Calculated properties

According to GW (G0W0 from PBEsol), FeGa in Pm-3m has a calculated band gap of 0.00 eV.
According to HSE12, Mg2Sc2Rh3 in R-3m has a calculated band gap of 0.00 eV.
According to HISS+SOC, ordered BaS0.5Se0.5 in R-3m has a calculated band gap of 3.04 eV.
At the HSE level, KPH2 in Imm2 shows a calculated band gap of 3.04 eV.
At the GGA-PBEsol level, SrCu2GaSn in Imm2 (fixed SrAg2GaSn cell) shows a calculated band gap of 0.00 eV.
According to DFT-LDA, Ti2CuAl5 in P4/mmm has a calculated band gap of 0.00 eV.
At the GGA-PBEsol level, BaSrAu4 in Immm shows a calculated band gap of 0.00 eV.
According to HSE, FrLaO2 in P6_3/mmc has a calculated band gap of 4.13 eV.
At the v2-sregTM level, Sn3TiS2Se3 in P3m1 shows a calculated band gap of 0.00 eV.
At the DFT-LDA level, TaTe4 in P4/mcc (shear strain of +2.25% between the [110] and [001] directions) shows a calculated band gap of 0.00 eV. When unstrained TaTe4 (P4/mcc) is measured, the band gap is 0 eV (metallic, no gap).
According to HSE, CsNaLa2O4 in P-6m2 has a calculated band gap of 4.43 eV.
At the HSE level, Be2SnZn2Te5 in Imm2 shows a calculated band gap of 1.08 eV.
According to DSH, NaLi3Be2S4 in Cm has a calculated band gap of 5.99 eV.
According to HSE, HfTaNb4N6 in P-6m2 has a calculated band gap of 0.00 eV.
According to HSE, CdAlSbSe in R3m has a calculated band gap of 1.23 eV.
At the rVV10 level, Pt3Te2Se4 in Cm shows a calculated band gap of 0.00 eV.